When monoclinic CsI2 in No. 12 is calculated with evGW0@r²SCAN, the calculated smallest direct gap is 3.498 eV.
We ran v2-sregTM on triclinic VTaZnO6 in No. 1 (+1% biaxial strain in the (001) plane) and found that its calculated band gap is 2.62 eV.
When tetragonal Cu4NiAl in No. 123 is calculated with DFT (r2SCAN), the energy of formation is -0.06 eV per atom.
We ran DFT-PBEsol on monoclinic GeSn2Te2Se in No. 5 and found that its volume is 28.0 Å³ per atom.
We ran DFT (r2SCAN) on Au5Sn in R32 (-0.75% uniaxial strain along [0001]) and found that its lattice constant a is 5.145 Å, its lattice constant c is 14.41 Å, its density is 16.63 g/cm³, its mean distance to the nearest neighbour is 2.928 Å, its shortest distance from Sn to its first shell of neighbours is 2.960 Å and its longest distance from Sn to its first shell of neighbours is 2.971 Å. As measured, unstrained Au5Sn (ζ', R32) has a density of 16300 kg/m³. As measured, unstrained Au5Sn (R32) has a = 5.092, c = 14.333 Å (diffraction).
We ran DFT-PBEsol on orthorhombic Sc3MgO in No. 47 and found that its calculated band gap is 0.00 eV.
We ran DFT (r2SCAN) on monoclinic Li4RbCsBr6 in No. 12 (on the lattice of CsRbLi4Cl6) and found that its mean distance to the nearest neighbour is 2.586 Å and its mean distance from the Br site to its first shell of neighbours is 2.524 Å.
When orthorhombic Sn8CuCo in No. 21 is calculated with DFT-PBEsol, the lowest optical phonon at the zone centre (negative if imaginary) is 42.08 cm⁻¹.
When orthorhombic YCN2F in No. 63 is calculated with DFT (LDA), the energy of formation is -1.92 eV per atom.
When rhombohedral ordered In0.5Al0.5Sb in No. 160 (+1.6% uniaxial strain along [11-20]) is calculated with DFT (r2SCAN), the energy relative to the unstrained cell is 1.792 meV/atom and the uniaxial stress, positive in tension is 1.105 GPa.
When Ga3AlN2P2 in Cm (+1.5% uniaxial strain along [010]) is calculated with AM05, the volume is 15.5 Å³ per atom.
When Mg4SeTe3 in I-42m (+1.6% biaxial strain in the (001) plane) is calculated with DFT (r2SCAN), the lowest optical phonon at the zone centre (negative if imaginary) is 65.77 cm⁻¹, the mean electronic relative permittivity is 4.831, the long-wavelength refractive index (mean over directions) is 2.198 and the birefringence (extraordinary less ordinary index) is -0.009.
When rhombohedral ordered SnSe0.5S1.5 in No. 166 (-1.2% biaxial strain in the (0001) plane) is calculated with DFT (r2SCAN), the lattice constant a is 7.434 Å, the lattice constant c is 18.12 Å, the density is 4.739 g/cm³, the mean distance to the nearest neighbour is 2.597 Å, the shortest distance from Sn to its first shell of neighbours is 2.579 Å and the longest distance from Sn to its first shell of neighbours is 2.684 Å.
When orthorhombic Zn3BeS2Se2 in No. 38 is calculated with hybrid DFT (HSE06), the calculated smallest direct gap is 3.115 eV and the hole mass (harmonic mean over directions) is 0.395 m_e.
We ran DFT-PBEsol on tetragonal K2TeBr4I2 in No. 87 (+3% biaxial strain in the (001) plane, other dimensions held) and found that its lowest optical phonon at the zone centre (negative if imaginary) is 13.73 cm⁻¹, its mean electronic relative permittivity is 4.308, its long-wavelength refractive index (mean over directions) is 2.076 and its birefringence (extraordinary less ordinary index) is 0.184.
We ran hybrid DFT (HSE06) on trigonal Pd2LaCaAs2 in No. 164 (+3.6% uniaxial strain along [11-20]) and found that its calculated band gap is 0.00 eV.